{"compound": "Cs2AgAlI6", "space_group": "P4/mmm, no. 123", "method": "PET-OMAD-S (machine-learned potential)", "atomic volume [A^3/atom]": 38.0}
{"compound": "Ru2Ir2Co", "space_group": "R3m, no. 160", "method": "DFT (PBEsol)", "magnetic moment per atom [Bohr magnetons per atom]": 0.26}
{"compound": "YCuTe2", "space_group": "P3m1, no. 156", "system": "(10-10) in-plane biaxial strain of -1.2%", "method": "DFT (PBEsol)", "calculated energy band gap [eV]": 0.32, "expt.": "unstrained YCuTe2 (low-temperature trigonal, P-3m1): band gap = 0.6 eV (ceramic)"}
{"compound": "AuCuSn2", "space_group": "R-3, no. 148", "system": "(0001) in-plane biaxial strain of +2%", "method": "PBE+D3(BJ)", "mean density of states in a window of roughly ±0.4 eV centred on EF [states/eV per atom]": 0.334}
{"compound": "Ga3PAsSb", "space_group": "P3m1, no. 156", "method": "DFT-LDA", "formation energy [eV per atom]": -0.23}
{"compound": "β-PbO2", "method": "MACE-MPA-0 (machine-learned potential)", "lowest zone-center optical phonon frequency (negative if imaginary) [cm^-1]": 67.39}
{"compound": "ZrMn6Al3As3", "space_group": "P-6m2, no. 187", "method": "PET-OMat-S (machine-learned potential)", "atomic volume [A^3/atom]": 14.2}
{"compound": "SrSbP", "space_group": "P4/nmm", "system": "+1.6% biaxial strain in the (001) plane", "method": "PBE+D3", "atomic volume [A^3/atom]": 30.0}
{"compound": "hcp Rh", "space_group": "P63/mmc, no. 194", "method": "GFN1-xTB (tight binding)", "polycrystalline shear modulus in the Voigt-Reuss-Hill approximation [GPa]": 39.17, "E_Hill [GPa]": 110.0, "C11 [GPa]": 297.1, "C12 [GPa]": 118.5, "C13 [GPa]": 163.3, "C33 [GPa]": 239.3, "expt.": "Rh (Fm-3m): shear modulus = 149 GPa, Young's modulus = 378.93 GPa (polycrystal, 298 K)"}
{"compound": "CaMn2As2", "space_group": "P-3m1, no. 164", "system": "(0001) in-plane biaxial strain of -2%", "method": "rSCAN", "remark": "doubtful: so small a gap may close between the k-points", "calculated energy band gap [eV]": 0.09}
{"compound": "SiSn", "space_group": "Fmmm, no. 69", "system": "(010) in-plane biaxial strain of -3.6%", "method": "PET-OMat-S (machine-learned potential)", "remark": "without LO-TO splitting", "top zone-centre optical mode [cm^-1]": 446}
{"compound": "NbO2", "space_group": "I41/a, no. 88", "method": "DFT (PBEsol)", "a-axis length [angstrom]": 9.611, "c-axis length [angstrom]": 5.989, "ρ [g/cm3]": 5.998, "mean NN distance [angstrom]": 1.951, "expt.": "NbO2 (tetragonal, I41/a): density = 5.9 g/cm³ (theoretical density)"}
{"compound": "NiCu2Al2", "space_group": "R3m, no. 160", "method": "EAM (force field)", "remark": "doubtful: it relaxed to a cell whose proportions differ from the given one's by over 8%", "lowest zone-center optical phonon frequency (negative if imaginary) [cm^-1]": 47.70}
{"compound": "CsCl-type ZrPt", "method": "DFT (PBEsol)", "ρ [g/cm3]": 13.06, "mean NN distance [angstrom]": 2.870, "a-axis length [angstrom]": 3.314, "average distance from the Zr site to its 8 nearest neighbors [angstrom]": 2.870, "expt.": "a = 3.31 Å (diffraction)"}
{"compound": "Ga2AlN3", "space_group": "P3m1, no. 156", "system": "P3m1 site ordering, fraction of unlike pairs = 17%", "method": "r2SCAN+D3(BJ)", "remark": "doubtful: it includes the strain energy of another functional's geometry", "formation energy [eV per atom]": -1.05}
{"compound": "Cd5S4Se", "space_group": "Imm2, no. 44", "system": "+1.2% axial strain in the [001] direction", "method": "DFT (PBEsol)", "a-axis length [angstrom]": 4.139, "unit cell dimension b [angstrom]": 20.71, "c-axis length [angstrom]": 5.949, "ρ [g/cm3]": 5.010, "mean NN distance [angstrom]": 2.536, "shortest Se–X distance (X in the first shell) [angstrom]": 2.620}
{"compound": "lithium niobite (LiNbO2)", "system": "-3.6% axial strain in the [0001] direction", "method": "GW (G₀W₀@PBEsol)", "calculated energy band gap [eV]": 2.36}
{"compound": "PbSi2C2Sn", "space_group": "P3m1", "system": "-1.2% uniaxial strain along [0001]", "method": "rSCAN", "remark": "doubtful", "mean density of states in a window of roughly ±0.4 eV centred on EF [states/eV per atom]": 0.232}
{"compound": "HfWO5", "space_group": "Pm", "method": "HSEsol", "calculated energy band gap [eV]": 1.57}
{"compound": "Co3PdSi4", "space_group": "R3, no. 146", "system": "(10-10) in-plane biaxial strain of -2%", "method": "PET-OMat-S (machine-learned potential)", "atomic volume [A^3/atom]": 11.4}
{"compound": "rhombohedral LaAlO3", "system": "+2.4% axial strain in the [1-100] direction", "method": "DFT-LDA", "average Poisson strain [%]": -0.561}
{"compound": "TiNbCu2", "space_group": "Pmm2, no. 25", "system": "at p = 4 GPa", "method": "WC", "calculated energy band gap [eV]": 0.00}
{"compound": "TaSiC2", "space_group": "P63mc, no. 186", "method": "PET-OMat-S (machine-learned potential)", "remark": "without LO-TO splitting", "top zone-centre optical mode [cm^-1]": 722}
{"compound": "SrCaHf2O6", "space_group": "P4/mmm, no. 123", "method": "PBE+U", "electron effective mass m* [m₀]": 0.48}
{"compound": "KH2N", "space_group": "P42/ncm, no. 138", "method": "r2SCAN meta-GGA", "remark": "doubtful", "reciprocal of the direction-averaged inverse hole effective mass [m₀]": 4.810}
{"compound": "SnBiSbTe4", "system": "sheet, +1.5% biaxial strain in its plane", "method": "DFT (PBEsol)", "E_vac − E_CBM [eV]": 4.60}
{"compound": "PbGe", "space_group": "F-43m", "method": "DFT (PBEsol)", "mean density of states in a window of roughly ±0.2 eV centred on EF [states/eV per atom]": 0.168, "mean magnitude of the group velocity on the Fermi surface [10⁵ m/s]": 8.331}
{"compound": "NaGa4", "space_group": "I4/mmm, no. 139", "system": "uniaxial [001] strain of +1%, laterally clamped", "method": "PET-OMat-S (machine-learned potential)", "lowest zone-center optical phonon frequency (negative if imaginary) [cm^-1]": 57.67}
{"compound": "NiZnGe2", "space_group": "P-3m1", "method": "DFT (PBEsol)", "C13 [GPa]": 54.12, "C33 [GPa]": 196.5, "C44 [GPa]": 43.13, "Voigt-Reuss-Hill Poisson ratio ν_VRH": 0.322, "vL (polycrystal) [km s⁻¹]": 4.631, "polycrystalline transverse sound velocity [km s⁻¹]": 2.375}
{"compound": "MnFe2Co", "space_group": "P3m1, no. 156", "method": "DFT (PBE)", "c-axis unscreened plasma energy [eV]": 4.650, "mean ρ0 × λ over crystal directions [10⁻¹⁶ Ω m²]": 5.534, "basal-plane ρλ [10⁻¹⁶ Ω m²]": 4.907, "ρλ figure of merit for c-axis transport [10⁻¹⁶ Ω m²]": 7.435}
{"compound": "rock-salt TiO", "method": "r2SCAN meta-GGA", "mean density of states in a window of roughly ±0.2 eV centred on EF [states/eV per atom]": 0.629, "mean magnitude of the group velocity on the Fermi surface [10⁵ m/s]": 5.739}
{"compound": "Zn2GaSc3O8", "space_group": "R-3m, no. 166", "method": "DFT (PBEsol)", "atomic volume [A^3/atom]": 11.5}